vanadium phosphide V3P (Pm-3n, No. 223) by DFT (PBEsol) → isotropic aggregate VP 8.036 km s⁻¹, transverse sound velocity vt of the polycrystalline aggregate 4.622 km s⁻¹, Debye temperature ΘD from the average sound velocity 668.9 K
lanthanum indium carbide LaInC (P4/nmm, No. 129) by DFT (r2SCAN) → direction-averaged Drude plasma frequency 4.845 eV, ωp (basal plane) 5.726 eV, c-axis Drude plasma frequency 2.205 eV, (ρλ)_avg over directions 14.87 10⁻¹⁶ Ω m², basal-plane ρλ 10.93 10⁻¹⁶ Ω m², out-of-plane (c-axis) ρλ product 53.12 10⁻¹⁶ Ω m²
AlGaNP (R3m, No. 160), -0.5% biaxial strain in the (0001) plane by DFT (r2SCAN) → strain energy per atom 0.661 meV atom⁻¹, mean in-plane stress (negative in compression) -1.194 GPa
Sn2CuIn (P4/mmm), on the lattice of Ag2CuIn by DFT (r2SCAN) → DOS near EF (about ±0.2 eV) 0.351 states/eV per atom, direction-averaged Drude plasma frequency 11.14 eV, ωp (basal plane) 11.32 eV, c-axis Drude plasma frequency 10.77 eV, (ρλ)_avg over directions 6.196 10⁻¹⁶ Ω m², basal-plane ρλ 6.008 10⁻¹⁶ Ω m²
ordered In0.8Al0.2Sb (Imm2, No. 44) by PET-MAD-S 1.6 (machine-learned potential) → mean atomic volume 33.8 Å3/atom
silver gallium tin sulfide AgGaSnS4 (I-4, No. 82) by mBEEF → mean atomic volume 25.3 Å3/atom
Ba-Sr-Pt-Ga compound BaSrPt2Ga2 (P-3m1, No. 164) by DFT (LDA) (remark: doubtful: it relaxed to a cell whose proportions differ from the given one's by over 8%) → calculated band gap 0.00 eV
Mg-Zr-Ni compound MgZrNi4 (F-43m, No. 216) by rMS-RPBEl → mean atomic volume 13.2 Å3/atom
CuPSe (Pmn2_1, No. 31) by DFT (r2SCAN) → lowest optical phonon frequency at Γ (imaginary shown as negative) 93.33 cm-1
rubidium lanthanum bismuth sulfide Rb2LaBiS4 (P2/m, No. 10) by DFT (PBEsol) → calculated minimum vertical band gap 2.163 eV
Ti-Pt-Pd compound TiPt6Pd (P4/mmm, No. 123), +2% biaxial strain in the (001) plane by EAM (force field) → strain energy per atom 6.444 meV atom⁻¹, mean in-plane stress (negative in compression) 3.207 GPa
yttrium arsenide Y3As2 (R-3m, No. 166) by PET-OMat-S (machine-learned potential) → B0 54 GPa
SnInAlSrO6 (R3, No. 146), +2% biaxial strain in the (11-20) plane by DFT (PBEsol) (remark: without LO-TO splitting) → highest optical phonon frequency at Γ 565 cm-1
Pd-Mn compound PdMn7 (Fm-3m, No. 225) by DFT (LDA) → DOS near EF (about ±0.2 eV) 1.629 states/eV per atom, largest atomic spin magnetic moment 0.020 Bohr magnetons
Ca-Pt-Cu compound CaPtCu4 (P-6m2, No. 187) by DFT (PBEsol) → mean atomic volume 15.1 Å3/atom
SrPdP (P-6m2) by MACE-MPA-0 (machine-learned potential) → lowest optical phonon frequency at Γ (imaginary shown as negative) 106.2 cm-1
Nb-Ni-Cu compound NbNi2Cu (P4/mmm, No. 123) by PBEsol+SOC → DOS near EF (about ±0.2 eV) 1.069 states/eV per atom
Y-Ag-Zn compound YAg2Zn2 (I4/mmm, No. 139), -1.2% biaxial strain in the (110) plane by WC → mean atomic volume 18.4 Å3/atom
NaRbAsH (P3m1, No. 156) by PET-OMat-S (machine-learned potential) → C44 5.10 GPa, νH 0.261, isotropic aggregate VP 2.930 km s⁻¹, transverse sound velocity vt of the polycrystalline aggregate 1.666 km s⁻¹, Debye temperature ΘD from the average sound velocity 182.3 K
gallium aluminum phosphide Ga2AlP3 (I-4m2, No. 119), +1.5% biaxial strain in the (001) plane by TM → mean atomic volume 20.4 Å3/atom
lanthanum ruthenium copper boride LaRuCuB2 (I-4m2, No. 119) by r²SCAN+rVV10 → formation energy from the elements -0.30 eV per atom
Sc2Se2Te (Immm, No. 71) by DFT (LDA) (remark: without LO-TO splitting) → highest optical phonon frequency at Γ 259 cm-1
rubidium lithium antimonide Rb2LiSb (F-43m, No. 216) by hybrid DFT (HSE06) → calculated minimum vertical band gap 1.462 eV
ordered Zn0.625Hg0.375S (P3m1, No. 156), on the lattice of Cd5Hg3S8 by DFT (r2SCAN) → calculated minimum vertical band gap 0.564 eV
LaPtPdAu (Pmmm) by TPSS → mean atomic volume 19.3 Å3/atom
Nb2B3 (Imm2) by hybrid DFT (HSE06) → formation energy from the elements -0.64 eV per atom
Mg-Hf-Pd compound MgHfPd2 (Fm-3m, No. 225) by rVV10 → formation energy from the elements -0.69 eV per atom
Sr-Mg-Zn compound SrMgZn2 (Amm2, No. 38) by MACE-MPA-0 (machine-learned potential) → mean atomic volume 25.3 Å3/atom
AlB2-type ZrB2 (P6/mmm), -0.5% biaxial strain in the (10-10) plane by DFT (r2SCAN) → mean atomic volume 10.2 Å3/atom; vs experiment: unstrained ZrB2 (P6/mmm): volume 10.18 Å³/atom (diffraction)
Ta-Mo-Pt-Al compound TaMoPt2Al4 (Pmmm, No. 47) by PET-OMAD-S (machine-learned potential) → mean atomic volume 15.0 Å3/atom
Nb-W-Mo compound Nb3W2Mo (P2/m, No. 10) by hybrid DFT (HSE06) → mean atomic volume 16.6 Å3/atom
HfAsN (P4/nmm, No. 129) by PET-MAD-S 1.6 (machine-learned potential) → lowest optical phonon frequency at Γ (imaginary shown as negative) -156.8 cm-1